Computed values

With PET-OMat-S (machine-learned potential), we obtain for ordered Ta0.5Nb0.5W3 [Pmmm, #47] a cell volume per atom of 17 Å³ per atom.

Calculations on a Br atom occupying an O lattice site (Br_O) (5-fold site) in paraelectric BaAl2O4 (Br doping level: 4.17%) with r2SCAN+D3(BJ) yield a net spin magnetic moment per cell of 1 μ_B and a largest atomic spin magnetic moment of 0.033 μ_B.

With r2SCAN+D3(BJ)-ATM, we obtain for the (11-20) facet of Hg2ZnTe3 (mercury zinc telluride) [P3m1, #156] (6.7 Å thick) an ionization potential (IP) of 5.2 eV.

Calculations on InGa3BNP4 [Cm, #8] with GGA-PBEsol yield an average Ga nearest-neighbor distance of 2.229 Å and an average In nearest-neighbor distance of 2.238 Å.

Calculations on the (001) surface of γ-MnO2 [C2/m] (15.0 Å film) with r²SCAN (remark: not the ground state) yield an ionization potential (IP) of 7.3 eV.

With GGA-PBEsol, we obtain for Mo substituting for La in T′-La2CuO4 [I4/mmm] (1 in 10) a cell parameter a of 3.969 Å, a lattice parameter c of 12.26 Å, an average bond length at the dopant site (4 nearest neighbors) of 1.874 Å and a change in cell volume per atom of -1.527 %.

Calculations on an Al atom occupying an In lattice site (Al_In) (site 3 of 8) in ordered InP0.375As0.625 [P3m1, #156] (1 in every 24 substituted) with HSE06 (remark: doubtful: it includes the strain energy of another functional's geometry) yield a ΔE_sub of -0.5 eV.

Calculations on the (001) facet of WMo2Ge6 (tungsten molybdenum germanide) [Fmmm, #69] (14.0 Å thick) with r²SCAN yield a DOS near E_F (about ±0.2 eV) of 0.554 states/eV per atom.

With LDA, we obtain for the (101) facet of Pt-Ag-Cu compound Pt4AgCu5 [P4/mmm, #123] (10.8 Å thick) (remark: doubtful: it includes the strain energy of another functional's geometry) a γ_surf of 2.4 J m-2.

Calculations on the (100) surface of Cd4HgTe5 [I-4m2] (6.9 Å film) with r²SCAN yield a calculated lowest direct bandgap of 1.562 eV. Measurements on bulk Cd4HgTe5 (alloy, F-43m) find a band gap of 1.05 eV (300 K, optical transmission).

Calculations on the (010) facet of Ti-Nb compound Ti5Nb [Amm2, #38] (8.2 Å thick) with r2SCAN+D3(BJ)-ATM yield a vacuum work function of 3.4 eV.

With MVS, we obtain for the (11-20) surface of Hf4C2SbAs [P-6m2] (8.4 Å film) a vacuum work function of 3.9 eV.

With LDA, we obtain for the (001) facet of Hf2TiO6 (hafnium titanium oxide) [P4_2/mnm, #136] (14.0 Å thick) (remark: doubtful: it includes the strain energy of another functional's geometry) a γ_surf of 2.3 J m-2.

Calculations on the Hf-Co-Ga compound HfCo2Ga5 [I4/mmm, #139] with GGA-PBEsol yield a net magnetic moment μ of 0.0 μB per atom.

With GGA-PBEsol, we obtain for Sc substituting for Pt (4-fold site) in Pt2Si [P31m] (1 in 18) a ΔE_sub of 0.0 eV.

With PBEsol+DMFT, we obtain for an isolated sheet of Ti2VSn2S10 (titanium vanadium tin sulfide) [C2/m, #12] (2 monolayers) a largest long-lived d-shell local moment in the paramagnetic state of 1.056 μ_B, a max. d-shell μ_inst of 1.895 μ_B and a QP mass enhancement of 2.496.